Calculated properties

| Crystal | Space group | System | Method | Remark | Result | experiment |
|---|---|---|---|---|---|---|
| tetragonal AlNiCo | I4mm | - | DFT (PBEsol) | - | calculated band gap E_g 0.00 eV | - |
| ZnHgSeTe | P3m1 | - | Stillinger-Weber (force field) | - | elastic stiffness c44 16.48 GPa; Poisson's ratio (Voigt–Reuss–Hill average) 0.343; longitudinal sound velocity v_l (polycrystalline) 3.295 km/s; isotropic aggregate V_S 1.612 km/s; Debye temperature (elastic) 177.6 K | - |
| rhombohedral Nb4Ta3C2N5 | R3m | - | DFT (PBEsol) | - | DOS near E_F (about ±0.4 eV) 0.389 states/eV per atom | - |
| rhombohedral ZrSc2MgO6 | R3 | - | MS0 | - | cell volume per atom 11.8 Å³/atom | - |
| tetragonal In3Hg2Li3Se8 | P-4 | - | HSE06 hybrid DFT | - | calculated band gap E_g 1.80 eV | - |
| tetragonal TaTi4C5 | I4/m | under 10 GPa | r2SCAN meta-GGA | - | DOS near E_F (about ±0.2 eV) 0.194 states/eV per atom | - |
| tetragonal Au4AgSc5 | P4/mmm | - | SCAN+rVV10 | doubtful | DOS near E_F (about ±0.2 eV) 0.601 states/eV per atom | - |
| monoclinic bismuth selenoiodide | P2_1/m | +1% (100) biaxial strain, out-of-plane dimension fixed | HSE06+D3(BJ) | - | calculated direct band gap 2.136 eV | BiSeI (Pnma): smallest direct gap = 1.39 eV (film, room-temperature photoluminescence peak) |
| tetragonal NiCo2Fe | I-4m2 | +1.6% (001) biaxial strain, out-of-plane dimension fixed | DFT (PBEsol) | - | mean nearest-neighbour (NN) spacing 2.479 Å; smallest first-neighbour distance of nickel 2.479 Å; maximum distance from Ni to its first-shell neighbors 2.509 Å | - |
| monoclinic Al3Au7 | C2/m | - | DFT (PBEsol) | - | DOS near E_F (about ±0.2 eV) 0.244 states/eV per atom | - |
| tetragonal Pd3Y2Zn | P4/mmm | -1% (001) biaxial strain | LAK | doubtful: the k-mesh, or the interpolation on it, may be too coarse | DOS near E_F (about ±0.2 eV) 0.462 states/eV per atom | - |
| orthorhombic Al2MoTi3 | Cmmm | -1.5% (100) biaxial strain | r2SCAN meta-GGA | - | DOS near E_F (about ±0.4 eV) 0.570 states/eV per atom; strain energy 7.571 meV/atom; mean in-plane normal stress in the tension-positive convention -4.746 GPa | - |
| monoclinic Ni2PdPt2Fe2 | C2/m | - | r2SCAN meta-GGA | doubtful: it includes the strain energy of another functional's geometry | ΔH_f -0.17 eV per atom | - |
| C10H14O4Ni | P-1 | - | r2SCAN+rVV10+SOC | doubtful | hole effective mass m_h* harmonically averaged over directions 3.523 m_0 | - |
| hexagonal niobium ditelluride | P6_3/mmc | - | rev-vdW-DF2 | - | ΔH_f -0.42 eV per atom | - |
| tetragonal Al3Cu2Zn | P4/mmm | - | OFR2 | - | DOS near E_F (about ±0.2 eV) 0.275 states/eV per atom | - |
| trigonal SnHf2S5Se | P3m1 | - | rev-vdW-DF2 | - | electron band mass 0.50 m_0 | - |
| BaCaBi | P4/nmm | - | DFT (PBEsol) | without LO-TO splitting | ω_max(Γ) 193 cm⁻¹ | - |
| orthorhombic V4Ag3CuO12 | Immm | +1.5% (001) biaxial strain | DFT (PBEsol) | - | maximum distance from Cu to its first-shell neighbors 2.015 Å; ε_⊥ (normal to the (001) plane) -1.285 % | - |
| anti-NiAs-type niobium nitride | - | - | optB88-vdW | - | DOS near E_F (about ±0.2 eV) 0.207 states/eV per atom; average Fermi velocity 4.339 10⁵ m/s | - |
| tetragonal AlAgGeS4 | I-4 | +1% strain applied along the [001] axis | vdW-DF-C09 | - | hole effective mass m_h* harmonically averaged over directions 1.247 m_0 | - |
| rhombohedral Ga2MgGeO6 | R-3 | - | r2SCAN meta-GGA | - | strong optical absorption onset E_onset at 10 μm⁻¹ 5.170 eV; R(589 nm) 9.279 %; real refractive index (589 nm) 1.876; k at 589 nm 0.000; real refractive index (193 nm) 2.106; k at 193 nm 0.319 | - |
| orthorhombic Co2WY2 | Immm | - | PET-OMat-S (machine-learned potential) | - | Hill shear modulus 36.55 GPa; polycrystalline Young's modulus (Hill) 98.65 GPa; Poisson's ratio (Voigt–Reuss–Hill average) 0.350; longitudinal sound velocity v_l (polycrystalline) 4.324 km/s; isotropic aggregate V_S 2.079 km/s; Debye temperature (elastic) 261.6 K | - |
| Sc5Ag4Al | P4/mmm | - | HSEsol | - | DOS near E_F (about ±0.2 eV) 0.518 states/eV per atom | - |